δ-NaAsSe$_{2}$; revPBE+D3 (remark: it relaxed far from the starting structure); formation energy -0.5 eV/atom
NaMgF3 (Pnma); HSEsol; lattice constant a 5.454 Å; lattice constant b 7.593 Å; lattice constant c 5.301 Å; vs expt.: a = 5.484, b = 7.654, c = 5.325 Å (293 K, diffraction, on the paper's own axes)
Ti2AlN (P63/mmc); rVV10; longitudinal speed of sound 8.58 km/s; transverse speed of sound 5.27 km/s; Debye temperature 729 K; vs expt.: longitudinal speed of sound 8.7 km/s (polycrystal, ultrasonic pulse echo), transverse speed of sound 5328 m/s, or 5.328 km/s (211 MAX phase), Debye temperature 761 K (211 MAX phase, calorimetric)
alpha-BiBO (C2); revPBE (remark: it relaxed far from the starting structure); lattice constant a 6.851 Å; lattice constant b 5.765 Å; lattice constant c 6.800 Å; cell angle β 103.99 degrees; vs expt.: a = 7.116, b = 4.993, c = 6.508 Å (monoclinic, crystal structure from earlier work, on the paper's own axes)
CrB-type yttrium monosilicide (Cmcm); PBE; lattice constant a 4.281 Å; lattice constant b 10.561 Å; lattice constant c 3.840 Å; vs expt.: a = 4.25 Å (on the paper's own axes)
rock-salt silver(I) chloride; LAK; volume 23 Å³/atom; vs expt.: volume 21.33 Å³/atom (diffraction)
Cu2MnIn (Fm-3m); r2SCAN+rVV10; cohesive energy 3.66 eV per atom
Ca$_{3}$Cr$_{2}$Si$_{3}$O$_{12}$ (Ia$\bar{3}$d); r2SCANh; spin moment of Cr 2.46 μB
lillianite Pb$_{3}$Bi$_{2}$S$_{6}$; r2SCAN; elastic constant C33 87.2 GPa; elastic constant C44 6.1 GPa; elastic constant C66 33.9 GPa
orthorhombic osmium diboride (Pmmn); PBEsol; elastic constant C33 803 GPa; elastic constant C44 206 GPa; elastic constant C66 199 GPa
V (Im-3m); AM05; isotropic shear modulus 37.3 GPa; isotropic Young's modulus 105 GPa; isotropic Poisson's ratio 0.411; elastic constant C11 293 GPa; elastic constant C12 148 GPa; elastic constant C13 148 GPa; vs expt.: shear modulus 46.7 GPa (A2), Young's modulus 131 GPa (bcc, average modulus), Poisson's ratio 0.36 (293 K), C11 229 GPa (single crystal, 300 K), C12 118.7 GPa (single crystal, 298 K, adiabatic)
spinel Er$_{2}$CdS$_{4}$, on the r2SCAN structure; B3LYP (remark: 4f levels left out); calculated least direct gap 2.46 eV; vs expt.: band gap 1.8 eV (spinel)
A15 Ti$_{3}$Ir; PBE; lattice constant a 5.016 Å; vs expt.: a = 5.002 Å (diffraction)
Be2SiO4 (R-3); HSE06; electronic permittivity 2.71
NaCaB5O6(OH)6·5H2O (P-1); PBE+D3; formation energy -1.7 eV/atom
L12 ZrRh$_{3}$ (Pm$\bar{3}$m); PBEsol; isotropic shear modulus 126 GPa; isotropic Young's modulus 321 GPa; isotropic Poisson's ratio 0.276; elastic constant C11 355 GPa; elastic constant C12 181 GPa; elastic constant C13 181 GPa
BaLa$_{2}$ZnO$_{5}$ (I4/mcm); HSEsol; formation energy -3.0 eV/atom
sphene (calcium titanium silicate) (C2/c); rev-vdW-DF2; elastic constant C33 241 GPa; elastic constant C44 49.7 GPa; elastic constant C66 63.6 GPa
molybdite (molybdenum(VI) oxide); rev-vdW-DF2; lattice constant a 14.258 Å; lattice constant b 3.698 Å; lattice constant c 3.908 Å; vs expt.: a = 3.958, b = 13.864, c = 3.698 Å (orthorhombic layered alpha, powder XRD, on the paper's own axes)
rhombohedral bismuth iodide (R$\bar{3}$); r2SCAN, corrected for spin-orbit coupling; formation energy -0.5 eV/atom; vs expt.: formation enthalpy -150.6 kJ/mol, or -0.3902 eV/atom (trigonal, D0_5 type, 298.15 K)
SbSeI (Pnma); rVV10; volume 33 Å³/atom; vs expt.: volume 31.15 Å³/atom (diffraction)
gallium(III) chloride (C2/m); HSE06; formation energy -1.2 eV/atom; vs expt.: formation enthalpy -525 kJ/mol (298 K, thermochemical tables)
tetragonal bismuth chloride oxide (P4/nmm), on the r2SCAN+rVV10 structure; r2SCANh; calculated band gap 3.6 eV; vs expt.: band gap 3.2 eV (approximate value)
chalcopyrite AgFeSe$_{2}$; rVV10; lattice constant a 5.958 Å; lattice constant c 11.018 Å
LaPt (Cmcm); r2SCANh; volume 25 Å³/atom
ZnTa2O6 (P42/mnm); PBEsol; electronic permittivity 5.65
cubic indium(III) oxide; r2SCAN+D3; electronic permittivity 4.30; vs expt.: electronic permittivity 4.5
iodine chloride (P2$_{1}$/c); revTPSS (remark: it relaxed far from the starting structure); lattice constant a 13.287 Å; lattice constant b 6.306 Å; lattice constant c 11.773 Å; cell angle β 107.56 degrees
chalcopyrite copper gallium disulfide; r2SCAN; static dielectric constant 10; vs expt.: static permittivity 7.6
chalcopyrite AGSe (I$\bar{4}$2d); r2SCAN; calculated band gap 0.8 eV; vs expt.: band gap 1.83 eV (chalcopyrite, 300 K)
lead(II) fluoride (Fm$\bar{3}$m); r2SCAN0; calculated least direct gap 6.93 eV; vs expt.: band gap 5.84 eV (298 K, reflectance)
antifluorite sodium sulphide (Fm$\bar{3}$m); LDA; calculated band gap 2.5 eV